Computed values

Formula, Symmetry, System, measured, Theory, Result
GeHfO3, "Pm-3m, No. 221", -, -, PBEsol, absorption edge at α = 10 μm⁻¹ 2.502 eV; reflectance at 589 nm 29.64 %; optical constant n at 589 nm 3.363; extinction coefficient k at 589 nm 0.285; optical constant n at 193 nm 1.290; extinction coefficient k at 193 nm 1.484
Zn3Al2S5Se, "R3, No. 146", "biaxial ε∥ = +2%, (0001) plane", -, HSE06, cell parameter a 6.807 Å; c-axis lattice parameter 18.21 Å; ρ 3.337 g/cm3; ⟨dNN⟩ 2.307 Å; shortest Se nearest-neighbour distance 2.396 Å; distance from selenium to the furthest atom in its first coordination sphere 2.396 Å
RbKGeF6, "P312, No. 149", -, -, PBE0, calculated minimum vertical band gap 8.932 eV
CsMg3ZnPAs2, "Pmm2, No. 25", "biaxial ε∥ = -0.5%, (010) plane", -, SCAN0, calculated E_gap 2.62 eV
CoPd2, "I4/mmm, No. 139", -, -, r2SCAN, density of states N(E) averaged over approximately EF ± 0.2 eV 0.713 states/eV per atom; average vF 4.591 10⁵ m/s; spin polarization P close to the Fermi level -59.90 %; Voigt–Reuss–Hill shear modulus 68.62 GPa; aggregate Young's modulus Y (VRH) 181.6 GPa; C11 307.2 GPa
Ba2InMnO5, Ima2, -, -, r2SCAN, maximum site-projected spin moment 3.760 Bohr magnetons
C14H10N4, "P-1, No. 2", -, "volume = 9.92 Å³/atom (296 K, diffraction)", rVV10, V/N 9.4 Å^3/atom
AlTiPt6, "P4/mmm, No. 123", -, -, PET-MAD-S 1.6 (machine-learned potential), Voigt–Reuss–Hill shear modulus 94.49 GPa; aggregate Young's modulus Y (VRH) 244.4 GPa; C11 305.3 GPa; C12 141.3 GPa; C13 144.3 GPa; C33 303.5 GPa